According to r²SCAN, orthorhombic BaPt<sub>2</sub>O<sub>4</sub> (space group Pnma, orthorhombic) has an energy of formation of -1.35 eV/atom.
At the optB86b-vdW level, rhombohedral disilicon hexabromide (space group R-3, rhombohedral) shows a density of 3.36 g/cm³.
According to r2SCAN+rVV10, rhombohedral Sn<sub>3</sub>Te<sub>2</sub>Br<sub>2</sub> (space group R-3m, rhombohedral) has an energy of formation of -0.48 eV/atom.
According to r²SCAN, trigonal Zn<sub>4</sub>Sb<sub>2</sub>O<sub>9</sub> (space group P-3c1, trigonal) has a volume of 10.9 Å³/atom.
At the r2SCAN+D4 level, trigonal BNH (space group P3m1, trigonal) shows an energy of formation of -0.88 eV/atom.
According to r²SCAN, rhombohedral K<sub>2</sub>Ti<sub>5</sub>C<sub>3</sub>O<sub>4</sub> (space group R-3m, rhombohedral) has a volume of 11.3 Å³/atom.
At the r²SCAN level, orthorhombic tantalum oxide nitride (space group Pca2<sub>1</sub>, orthorhombic) shows a density of 11.23 g/cm³ and a cohesive energy of 7.31 eV/atom.
According to HSE06+D3, monoclinic ordered CdI<sub>0.5</sub>Br<sub>1.5</sub> (space group Pm, monoclinic) has a calculated band gap of 3.39 eV.
At the r²SCAN level, MgRh2Al (space group Fm-3m) shows an energy of the cheapest swap of two unlike atoms of 0.11 eV.
According to an independent-particle absorption spectrum (r2SCAN+rVV10, shifted to HSE06's gap), rhombohedral lead(II) titanate (space group R3m, rhombohedral) (gap: HSE06, wavelength: 589, thickness: 500) has a calculated height of the onset of absorption above the band gap of 0.34 eV, a spread of the onset of absorption between polarisations of 0.20 eV, an absorption coefficient at 589 nm of 0.00 per μm, a limiting solar efficiency of a film 500 nm thick of 0.8 %, a refractive index at 589 nm of 2.61 and a birefringence at 589 nm of 0.121. Experiment gives PbTiO3 (P4mm) a refractive index of 2.668 (ceramic, at 633 nm, 300 K, ellipsometry).
According to r²SCAN, orthorhombic dicalcium stannate (space group Pbam, orthorhombic) (remark: without LO-TO splitting) has a top optical phonon of 623 cm-1.
According to GW (G0W0 from r2SCAN), tetragonal magnesium germanium diarsenide (space group I-42d, tetragonal) (start: r²SCAN) has a calculated band gap of 1.69 eV.